{"formula": "Heusler Ru2MnSb", "xc": "r2SCAN", "net magnetic moment μ [Bohr magnetons per atom]": 1.02}
{"formula": "orthorhombic CaCl2", "sg": "Pnnm", "xc": "PBEsol+D3", "mean atomic volume [Å^3/atom]": 26.3, "observed": "volume 28.09 Å³/atom (diffraction)"}
{"formula": "La9Co2NiBi3", "sg": "P-3m1", "case": "+1.2% uniaxial strain along [1-100]", "xc": "r2SCAN", "unit-cell edge length a [Å]": 7.604, "c-axis length [Å]": 9.352, "density [g/cm³]": 7.379, "mean nearest-neighbour distance [Å]": 2.805, "shortest bond length from Co to its first coordination sphere [Å]": 2.595, "first-shell Co bond distance (max.) [Å]": 2.825}
{"formula": "Al3Rh4Ir2Ge3", "sg": "Pmmm", "xc": "HSE03+SOC", "calculated band gap E_g [eV]": 0.00}
{"formula": "Mn3CaSiGe3O12", "sg": "R-3", "case": "on the lattice of CaCu3SiGe3O12", "xc": "HSE06", "calculated band gap E_g [eV]": 3.25}
{"formula": "PdCo", "sg": "R-3m", "xc": "MEAM (force field)", "mean atomic volume [Å^3/atom]": 13.2}
{"formula": "HoIn2O4Cl", "sg": "P4/mmm", "xc": "r2SCAN", "remark": "doubtful: the cell isn't fully relaxed", "ΔE_f [eV/atom]": -2.13}
{"formula": "PbHg3Te4", "sg": "P-43m", "xc": "PBEsol", "average electron effective mass [m₀]": 0.19}